Simulation summary

Co6ZnGe (P4/mmm), spins ferromagnetic by r²SCAN => volume per atom 11 Å³ per atom
α-Ti (P6₃/mmc, #194), under biaxial strain of -0.5% in the (112̄0) plane by GFN1-xTB (tight binding) => volume per atom 18 Å³ per atom [experiment: unstrained Ti (P63/mmc): volume 17.66 Å³/atom (diffraction)]
AuInTe2 (I-42d) by PBEsol => volume per atom 33 Å³ per atom
CrCu₂I₆ (R3, #146) by rev-vdW-DF2 => volume per atom 32 Å³ per atom
In₃ZnAsTe₄ (P1, #1), 39% unlike-species pairs, P1 ordering by r²SCAN => volume per atom 33 Å³ per atom
Sc₂Si₄O₁₁ (P1̄, #2) by SevenNet-l3i5+D3(BJ) (machine-learned potential) => volume per atom 15 Å³ per atom
NiPd₂Si₄ (C2/m, #12), uniaxial strain ε = +0.8% along [100] by HSE06 => volume per atom 15 Å³ per atom
ZnCdGe₂As₄ (I4̄, #82), uniaxial strain ε = +1.6% along [001] by optPBE-vdW => volume per atom 25 Å³ per atom
Sn₄CoNi (I422, #97) by PBEsol => volume per atom 18 Å³ per atom
HfZn₄GeO₈ (C2/m, #12) by SevenNet-l3i5 (machine-learned potential) => volume per atom 12 Å³ per atom
CrTi₈ (I4/mmm, #139) by PET-OMat-S (machine-learned potential) => volume per atom 17 Å³ per atom
alpha-B₂O₃ (P3₁21, #152), initialized in the P3121 phase by PBEsol+D3(BJ) => volume per atom 8 Å³ per atom [experiment: volume 9.05 Å³/atom (diffraction)]
Sc₂TlRbSe₄ (P6̄m2, #187) by PBEsol => volume per atom 26 Å³ per atom
Ga₂Ru₃V₃ (R3m, #160) by PBEsol => volume per atom 13 Å³ per atom
thiourea (CH4N2S) (Pnma) by r²SCAN+D3(BJ) => volume per atom 10 Å³ per atom [experiment: volume 11.27 Å³/atom (diffraction)]
ramsdellite TiO2 (Pnma), +1.5% uniaxial strain along [010] by r²SCAN => volume per atom 11 Å³ per atom [experiment: unstrained TiO2 (Pnma): volume 11.43 Å³/atom (diffraction)]
Zn₂SbTi₃O₈ (R3̄m, #166) by HSE06 => volume per atom 11 Å³ per atom
InRuMn₂N (P4/mmm, #123) by LDA => volume per atom 12 Å³ per atom
GaInS₃ (Cmc2₁, #36), uniaxial strain ε = +1% along [001] by PET-OMAD-S+D3(BJ) (machine-learned potential) => volume per atom 21 Å³ per atom
AlMn₄W (F4̄3m, #216) by MACE-MPA-0 (machine-learned potential) => volume per atom 12 Å³ per atom
PtCo₄Mo (F4̄3m, #216), under biaxial strain of +1% in the (001) plane by LDA => volume per atom 11 Å³ per atom
FeBe₄Ge (F4̄3m, #216) by optPBE-vdW => volume per atom 9 Å³ per atom
rock-salt YN (Fm3̄m, #225) by TM => volume per atom 15 Å³ per atom [experiment: volume 14.65 Å³/atom (diffraction)]
Ni₃PdFeCu₃ (P4mm, #99) by PBEsol => volume per atom 11 Å³ per atom
Co₃PdSiGe₃ (Cm, #8) by HISS => volume per atom 13 Å³ per atom
C₁₆H₄Cl₄N₄ (P1̄, #2) by r²SCAN+D3(BJ) => volume per atom 13 Å³ per atom [experiment: volume 12.89 Å³/atom (296 K, diffraction)]
ZnPt₅Fe₂ (I4/mmm, #139) by r²SCAN => volume per atom 14 Å³ per atom
Al₅Pt₄Ta (P4/mmm, #123) by PBEsol => volume per atom 15 Å³ per atom
Zn3Pb2S4Se (I-4m2) by PBEsol => volume per atom 25 Å³ per atom
Ti₂YLiO₆ (R3, #146), uniaxial strain ε = -0.5% along [112̄0] by PET-MAD-S 1.6 (machine-learned potential) => volume per atom 11 Å³ per atom
MgGeZnSe3 (P3m1), at 1.5 GPa by r²SCANh => volume per atom 20 Å³ per atom
FeRh₂Nb (P4/mmm, #123) by PBEsol => volume per atom 14 Å³ per atom